DFT results

Compound & Symmetry & Case & Theory & Remark & Result & lab value \\
\hline
ordered In0.375Ga0.375Al0.25N & Cm & (100) biaxial strain, ε = +3% & PBE0+D3(BJ)-ATM & - & theoretical bandgap energy 2.47 eV & - \\
Nb6InPb & Pm-3 & +3% biaxial strain in the (001) plane & revPBE & - & electronic density of states near the Fermi level (within about 0.2 eV) 1.317 states/eV per atom & - \\
aluminum(III) oxide & R-3 & (0001) biaxial strain, ε = -4.5% & PBE & doubtful & hole eff. mass (directional harmonic avg.) 1.211 m_e & - \\
ordered AlSe0.5S0.5 & - & 2D form, in-plane εxx = εyy = +0.75% & PBE+D3 & - & E(ε) − E(0) 0.935 meV per atom; average in-plane stress σ2D (+ tensile, − compressive) 0.723 N/m & - \\
HfNiGeSi & Pm & (001) biaxial strain, ε = +1.2% & PBE & doubtful & E(ε) − E(0) 2.045 meV per atom & - \\
Mo6Cr6Fe & R-3m & - & PBE & - & ΔEf 0.08 eV/atom & - \\
AgCrTe2 & R3m & - & LAK & - & total magnetic moment per atom 0.75 μB/atom & - \\
C15 NbCo2 & Fd-3m & - & PBEsol & doubtful & ΔEf -0.20 eV/atom & formation enthalpy = -13.7 kcal/mol (298 K) \\
scheelite-type silver pertechnetate & - & +3% uniaxial deformation along [001] & r2SCAN & doubtful & minimum first-shell distance around Ag 2.530 Å; d_max from Ag to its first coordination shell 2.556 Å & - \\
Sc2GaN3 & P-3m1 & - & WC & - & average electron effective mass 0.38 m_e & - \\
WC-type niobium(III) nitride & P-6m2 & - & PBE & without LO-TO splitting & maximum zone-center phonon frequency (no LO-TO splitting) 520 1/cm & - \\
ordered In0.5Sc0.25Al0.25N & Cm & -2% uniaxial deformation along [100] & r2SCAN & - & theoretical bandgap energy 1.75 eV & - \\
SrTi2SnO6 & P4/mmm & - & PBEsol & - & ΔEf -2.77 eV/atom & - \\
Au3Cd & Pm-3m & - & SCAN & - & theoretical bandgap energy 0.00 eV & - \\
Pb2SSe & R-3m & - & TPSS & - & atomic volume 28.0 Å³ per atom & - \\
La2MnAlO6 & R-3 & - & PET-OMat-S (machine-learned potential) & without LO-TO splitting & maximum zone-center phonon frequency (no LO-TO splitting) 680 1/cm & - \\
CdPbO2 & P4mm & at 6 GPa & PBE & - & theoretical direct band gap 1.445 eV & - \\
ordered Ta0.5Nb0.5ZrSi2 & Pmmm & - & r2SCAN & - & electronic density of states near the Fermi level (within about 0.2 eV) 0.432 states/eV per atom & - \\
Ca4AlBi & P4mm & - & PET-MAD-S 1.6 (machine-learned potential) & - & B0 29 GPa & - \\
Ta3WSe8 & Cmmm & - & PET-OMAD-S (machine-learned potential) & without LO-TO splitting & maximum zone-center phonon frequency (no LO-TO splitting) 293 1/cm & - \\
ordered W0.5Mo0.5 & Cmme & (001) biaxial strain, ε = +0.8% & EAM (force field) & - & E(ε) − E(0) 3.099 meV per atom; direction-averaged in-plane stress σip (positive for tension) 3.889 GPa & - \\
CoPd & Pm-3m & - & PW91 & - & theoretical bandgap energy 0.00 eV & Pd0.5Co0.5 (alloy): band gap = 0 eV (metallic, no gap) \\
beta-iron monoboride & - & (001) biaxial strain, ε = -2% & PBE & - & unit-cell parameter a 5.305 Å; length of lattice vector b 2.886 Å; c-axis length 4.064 Å; D_calc 7.115 g/cc; average nearest-neighbor distance 1.940 Å; minimum first-shell distance around B 1.776 Å & FeB (Pnma): a = 5.51, b = 2.95, c = 4.06 Å (powder, room-temperature XRD, on the paper's own axes); unstrained FeB (Pnma): density = 6.75 g/cm³ \\
WRu3 & Pm-3m & at the lattice parameters of NbRu3 & PET-OMat-S (machine-learned potential) & - & B0 257 GPa & - \\